Q: What does hybrid DFT (HSE06) give for PbSSe₃Zn₃ [P3m1, #156]?
A: The V/N is 25.5 Å³/atom.

Q: What does HISS give for CoCu2Pd2 [P3m1] (at 16 GPa)?
A: The V/N is 13.3 Å³/atom.

Q: What does hybrid DFT (HSE06) give for Au₃Ta₂ [Fmmm, #69]?
A: The V/N is 17.4 Å³/atom.

Q: What does r²SCAN+SOC give for AuCuZnZr [F4̄3m, #216]?
A: The V/N is 16.3 Å³/atom.

Q: What does PET-OMAD-S (machine-learned potential) give for Hg₅MgSe₄Te₂ [P3m1, #156]?
A: The V/N is 30.3 Å³/atom.

Task: estimate the DFT (PBEsol) result for strontium aluminum niobate [Fm3̄m, #225] (+3% biaxial strain in the (111) plane).
Answer: V/N 12.2 Å³/atom

Task: estimate the rVV10 result for MnS2 [R-3m].
Answer: V/N 18.7 Å³/atom
When MnS2 (Pa-3) is measured, the volume is 18.76 Å³/atom (diffraction).

Task: estimate the r²SCAN+rVV10 result for AgNi [Pm3̄m, #221].
Answer: V/N 13.5 Å³/atom

Task: estimate the PET-OMat-S (machine-learned potential) result for Cu₈NiPt [P4/m, #83].
Answer: V/N 12.1 Å³/atom

Task: estimate the DFT (r2SCAN) result for CoIrV₆ [Pm3̄, #200].
Answer: V/N 12.9 Å³/atom

Q: What does DFT (PBEsol) give for OSc₂ [P6₃mc, #186]?
A: The V/N is 15.2 Å³/atom.

Q: What does DFT (PBEsol) give for Ba₂O₈SrV₂ [R3̄m, #166]?
A: The V/N is 15.0 Å³/atom.